{"compound": "Rb3I2Cl", "space_group": "P-3m1", "method": "r2SCAN+SOC", "r2SCAN gap with the coupling [eV]": 4.16}
{"compound": "C30H12F6N2O2S4", "space_group": "P-1", "method": "r2SCAN+SOC", "r2SCAN gap with the coupling [eV]": 1.23}
{"compound": "RbSbSiS4", "space_group": "P21/m", "method": "r2SCAN+SOC", "r2SCAN gap with the coupling [eV]": 2.06}
{"compound": "Ga2SiTe", "space_group": "I-42d", "method": "r2SCAN+SOC", "r2SCAN gap with the coupling [eV]": 0.95}
{"compound": "C10H17NO", "space_group": "P-1", "method": "r2SCAN+SOC", "r2SCAN gap with the coupling [eV]": 3.41}
{"compound": "BaSrNb4O12", "space_group": "P4/mmm", "method": "r2SCAN+SOC", "r2SCAN gap with the coupling [eV]": 1.84, "expt.": "Sr0.5Ba0.5Nb2O6 (tetragonal tungsten bronze, P4bm): band gap 3.26 eV (ceramic, spectroscopic ellipsometry)"}
{"compound": "AuMgRbSe2", "space_group": "Cmme", "method": "r2SCAN+SOC", "r2SCAN gap with the coupling [eV]": 2.29}
{"compound": "ordered Sn0.25Ge0.5Si0.25", "space_group": "I-42d", "method": "r2SCAN+SOC", "r2SCAN gap with the coupling [eV]": 0.59}